Within DFT-PBEsol, Ba2Cl3F (Pmc21) is found to have an ε(0) of 12.

Within DFT (r2SCAN), BrCl₃Cu₄ (P4̄3m) (remark: doubtful) is found to have an ε(0) of 7.

V4Co4Sn3Si (P-43m) was studied in DFT-PBE (remark: doubtful), where its ε(0) equals 50.

InO₃Sc (R32) was studied in DFT-PBEsol, where its ε(0) equals 16.

Within DFT-PBEsol, AlGa₂InN₈Sc₄ (P2/m) (remark: doubtful) is found to have an ε(0) of 72.

Cs2SnF6 (P-3m1) was studied in DFT-PBE, where its ε(0) equals 9.

barium diselenide (C2/c) was studied in DFT-PBE (remark: doubtful), where its ε(0) equals 14.

CdTiO3 (R3c) was studied in DFT-PBEsol, where its ε(0) equals 42. In experiments on CdTiO3 (orthorhombic distorted perovskite, Pnma), the static permittivity is 250 (298 K).

Within DFT-PBEsol, Al2ScGaN4 (Cm) is found to have an ε(0) of 32.

Hf₂O₈TiZr (I4̄) was studied in DFT-PBEsol, where its ε(0) equals 42.

Within PBE+D3(BJ), CaCl₈Mg₃ (C2/m) is found to have an ε(0) of 6.

Within DFT-PBEsol, GeN₈Si₃Zr₂ (R3m) (remark: doubtful) is found to have an ε(0) of 28.

rhombohedral BTO was studied in DFT-PBEsol, where its ε(0) equals 63. Experimentally, it has a static permittivity of 500 (trigonal perovskite, 173 to 203 K, approximate, below 100 MHz).

AlGaN2 (P4/mmm) was studied in DFT-PBEsol, where its ε(0) equals 30.

Within DFT (LDA), hafnium titanate (I4₁/amd) is found to have an ε(0) of 21. Measurements on HfTiO4 (alloy, Pbcn) find a static permittivity of 33 (293 K, dielectric measurement at 1 kHz).

Within DFT-PBEsol, CdS₃Se₃Zn₅ (P3m1) (remark: doubtful) is found to have an ε(0) of 10.